With PET-OMat-S (machine-learned potential), we obtain for K2Mg3GeP4 (C222) a K0 of 25 GPa.
Calculations on cubic germanium diphosphide (Pa-3, #205) with DFT (LDA) yield a cell volume per atom of 17.1 Å³ per atom.
With SevenNet-0 (machine-learned potential), we obtain for tetragonal Pb4SbBiO (I4mm, #107) (remark: doubtful: it relaxed to a cell whose proportions differ from the given one's by over 8%) a ΔEf of -0.23 eV atom⁻¹.
Calculations on cubic VRh (Pm-3m, #221) with DFT-r2SCAN yield a ΔEf of -0.30 eV atom⁻¹.
Calculations on BeZnTeSe (P1) with DFT-r2SCAN yield a ΔEf of -0.63 eV atom⁻¹.
With DFT-r2SCAN, we obtain for InB3Sb2As2 (Amm2) (-4.5% biaxial strain in the (001) plane) a lowest ω_opt(Γ) (< 0 if imaginary) of 36.07 cm^-1.
With DFT-HSE06, we obtain for hexagonal molybdenum mononitride (P6_3/mmc, #194) (biaxial ε∥ = +1.2%, (10-10) plane) a lowest ω_opt(Γ) (< 0 if imaginary) of 113.9 cm^-1.
Calculations on tetragonal ZnGa2SiN4 (I-42m, #121) (constrained to the ZnIn2SiN4 lattice) with DFT-r2SCAN yield a lowest ω_opt(Γ) (< 0 if imaginary) of 153.1 cm^-1, an average high-frequency dielectric constant of 5.867 and a static refractive index n(0) averaged over directions of 2.422.
Calculations on Cd5S2Se3 (R-3m) with SevenNet-0 (machine-learned potential) (remark: without LO-TO splitting) yield a top zone-centre optical mode of 247 cm^-1.
With DFT-r2SCAN, we obtain for tetragonal GaBP2 (P-4m2, #115) a ΔEf of -0.27 eV atom⁻¹.
Calculations on CsRbK2I4 (P2/m) with DFT-HSE06 yield a K0 of 10 GPa.
Experimentally, unstrained CdS (P63mc) has a band gap of 2.4 eV (bulk). With DFT-HSE06, we obtain for rock-salt cadmium(II) sulfide (+1.5% axial strain in the [001] direction) a calculated energy band gap of 1.15 eV.
In experiments on unstrained InS (Pnnm), the volume is 23.29 Å³/atom (diffraction). With DFT-r2SCAN, we obtain for orthorhombic indium(II) sulfide (Pnnm, #58) (biaxial ε∥ = -1.5%, (010) plane) a cell volume per atom of 24.2 Å³ per atom.
Experimentally, unstrained GeO2 (P42/mnm) has a static permittivity of 14.5 (single crystal, in the basal plane, infrared reflectance). With r2SCAN+D3(BJ)-ATM, we obtain for α-cristobalite GeO2 (P41212) (+3% biaxial strain in the (110) plane, other dimensions held) a low-frequency dielectric constant of 5.2.
With HISS+SOC, we obtain for rhombohedral In5Ga2P5As2 (R3m, #160) (external pressure of 3 GPa) a calculated energy band gap of 1.28 eV.
Calculations on monoclinic SnPt3S8 (C2/m, #12) (constrained to the SnPt3Se8 lattice) with HSE06+D3(BJ) yield a calculated direct band gap of 1.677 eV.